Calculated properties

crystal  symmetry  case  expt.  functional  remark  result
cubic manganese iron aluminum oxide (Mn6FeAlO2)  Fm-3m, #225  -  -  DFT-r2SCAN  -  density 5.910 g/cm³; mean distance to the nearest neighbour 2.148 Å; lattice constant a 7.934 Å; mean distance from the Al site to its 12 nearest neighbours 2.805 Å
monoclinic Ag2B2SSe3  C2, #5  C2 configuration, 33% heteroatomic pairs  -  DFT-PBEsol  -  energy relative to the C2 order with 50% unlike pairs 3.038 meV/atom
orthorhombic zirconium niobium rhenium sulfide (Zr2NbReS8)  Imm2, #44  -  -  r²SCAN+D3(BJ)  -  density 4.904 g/cm³; mean distance to the nearest neighbour 2.462 Å; lattice constant a 3.374 Å; lattice constant b 24.62 Å; lattice constant c 5.853 Å; mean distance from the Re site to its 6 nearest neighbours 2.429 Å
monoclinic magnesium zinc selenide (MgZn3Se4)  Cm, #8  -  -  DFT-PBEsol  -  energy of formation -0.8 eV per atom
monoclinic cesium rubidium potassium chloride (CsRbK4Cl6)  C2/m, #12  -  -  PET-OMat-S (machine-learned potential)  without LO-TO splitting  top optical phonon 168 cm⁻¹
orthorhombic tantalum niobium carbide (TaNb5C6)  Amm2, #38  -  -  DFT-PBEsol  -  density of states within about 0.4 eV of the Fermi level 0.750 states/eV per atom
MnP-type palladium monosilicide  Pnma, #62  -  volume 14.51 Å³/atom (diffraction)  DFT-PBEsol  -  volume 15 Å³ per atom
monoclinic intermetallic Ni4AgPdSn8  C2/m, #12  -3% (001) biaxial strain  -  DFT (LDA)  -  density of states within about 0.4 eV of the Fermi level 0.363 states/eV per atom
hexagonal iron(II) sulfide (FeS)  P-6m2, #187  under an applied pressure of 12 GPa  FeS (hexagonal) at ambient pressure: ordered moment 4 μB (for Fe, neutron diffraction)  PBEsol+SOC  not the ground state  density of states within about 0.2 eV of the Fermi level 0.957 states/eV per atom; largest spin moment on one atom 1.776 μB; largest orbital moment on one atom, in size 0.039 μB
PbBi2S4  R-3m  -3% biaxial strain in the (0001) plane, other dimensions held  -  GW (G0W0 from r²SCAN)  -  computed band gap 1.1 eV
NaScAg2Cl6  R3  -  -  rSCAN  doubtful: it includes the strain energy of another functional's geometry  energy of formation -1.6 eV per atom
monoclinic zirconium tantalum tin sulfide (ZrTaSn2S8)  P2/m, #10  -1.2% (100) biaxial strain  -  optB88-vdW  -  density of states within about 0.4 eV of the Fermi level 0.213 states/eV per atom
MgScIn6  P4/mmm  -  -  PET-OMat-S (machine-learned potential)  -  elastic constant C44 14.94 GPa; Poisson's ratio (Hill average) 0.376; longitudinal speed of sound in a polycrystal 3.201 km/s; transverse speed of sound in a polycrystal 1.426 km/s; elastic Debye temperature 165.6 K
BaSbO3  C2/m  +2.25% uniaxial strain along [001]  unstrained BaSbO3 (breathing-distorted cubic perovskite, Fm-3m): smallest direct gap 2.54 eV (powder, 300 K, diffuse reflectance spectroscopy)  DFT-r2SCAN  -  computed band gap 1.0 eV
monoclinic ZrTiAs2Se2  C2/m, #12  -  -  vdW-DF-cx  -  density of states within about 0.4 eV of the Fermi level 0.225 states/eV per atom
BaAl2HfO6  R32  -  -  MACE-MPA-0 (machine-learned potential)  -  lowest optical phonon at the zone centre (negative if imaginary) -230.4 cm⁻¹
CuAl3P2Te2  P-4m2  -  -  DFT-HSE06  -  computed band gap 1.3 eV
monoclinic HfTeSe4  C2/m, #12  -  -  rev-vdW-DF2  -  bulk modulus 32 GPa
Cu3Ag  P63/mmc  -  -  DFT (LDA)  -  density of states within about 0.2 eV of the Fermi level 0.325 states/eV per atom
zinc-blende SiGe  F-43m, #216  -  Si0.5Ge0.5 (diamond-type random alloy, Fd-3m): highest zone-centre phonon 490 cm⁻¹ (film, 300 K, Raman scattering)  DFT-r2SCAN  without LO-TO splitting  top optical phonon 416 cm⁻¹
BaHfS4  C2/c  -  -  DFT-PBEsol  -  energy of formation -1.4 eV per atom
tetragonal intermetallic Ti5W4Al  P4/mmm, #123  -  -  rVV10  -  density of states within about 0.2 eV of the Fermi level 1.236 states/eV per atom
trigonal cesium indium bismuth hydride (CsInBiH)  P3m1, #156  -  -  DFT-PBEsol  -  energy of formation -0.3 eV per atom
orthorhombic intermetallic MgY3Rh3Zn2  Amm2, #38  -  -  PET-MAD-S 1.6 (machine-learned potential)  -  shear modulus (Hill average) 32.87 GPa; Young's modulus (Hill average) 88.15 GPa; Poisson's ratio (Hill average) 0.341; longitudinal speed of sound in a polycrystal 4.417 km/s; transverse speed of sound in a polycrystal 2.170 km/s; elastic Debye temperature 270.4 K
Nb4Ni3Rh  Pmmm  -  -  PET-OMat-S (machine-learned potential)  -  bulk modulus 187 GPa
cubic Zn6Si2NF  Fm-3m, #225  -  -  PBEsol+U  -  volume 14 Å³ per atom
orthorhombic intermetallic TaPt2Pd  Pmmn, #59  -  -  DFT-r2SCAN  -  energy of formation -0.7 eV per atom
AlB2-type MnB2  P6/mmm  -  volume 7.93 Å³/atom (diffraction)  TPSS  not the ground state  volume 7 Å³ per atom
rhombohedral Ba2Pd6SiAs  R-3m, #166  -  -  PET-OMat-S (machine-learned potential)  -  elastic constant C44 20.31 GPa; Poisson's ratio (Hill average) 0.373; longitudinal speed of sound in a polycrystal 3.844 km/s; transverse speed of sound in a polycrystal 1.728 km/s; elastic Debye temperature 207.4 K
hexagonal Sc4C2SbAs  P-6m2, #187  +1% (11-20) biaxial strain  -  DFT-r2SCAN  -  strain normal to the (11-20) plane -0.943 %
cubic intermetallic Rh7Ag  Fm-3m, #225  +2.4% (001) biaxial strain  -  DFT-HSE06  -  computed band gap 0.0 eV
triclinic C6H2B2F2Se4  P-1, #2  -  -  r²SCAN+D3(BJ)-ATM  -  volume 16 Å³ per atom